DFT results

| Compound | Space group | System | Theory | Result | lab value |
|---|---|---|---|---|---|
| Zr3Al | Pm-3m | - | r2SCAN | energy of formation -0.32 eV per atom | - |
| SnTiC₂ | P4̄m2, no. 115 | - | PET-MAD-S 1.6 (machine-learned potential) | volume 14.6 Å³ per atom | - |
| InAlP2 | P3m1 | on the lattice of GaAlP2 | PBE0@PBE | computed band gap 2.68 eV | Al0.5In0.5P (alloy, F-43m): smallest direct gap = 2.69 eV (film, 5 K) |
| HfSiSe | P4/nmm, no. 129 | in the HfSiS lattice | PBEsol | density of states within about 0.2 eV of the Fermi level 0.146 states/eV per atom | - |
| SbAlN₂ | R3̄m, no. 166 | - | PBEsol | bulk modulus 180 GPa | - |
| Mg₂YB₆ | R3̄m, no. 166 | - | PBEsol | density of states within about 0.4 eV of the Fermi level 0.226 states/eV per atom; shear modulus (Hill average) 130.2 GPa; Young's modulus (Hill average) 306.4 GPa; highest zone-centre vibration of the computed cell 746.1 cm⁻¹; energy of mixing from YB2 and MgB2 in the P6/mmm structure 24.04 meV/atom; Poisson's ratio (Hill average) 0.177 | - |
| GaYN₂ | P3m1, no. 156 | biaxially strained by -1.5% in the (112̄0) plane | mBJ | mean electron mass 0.23 electron masses | - |
| CuRh | P4/mmm | - | PET-OMAD-S (machine-learned potential) | transverse speed of sound in a polycrystal 2.549 km/s; elastic Debye temperature 367.3 K | - |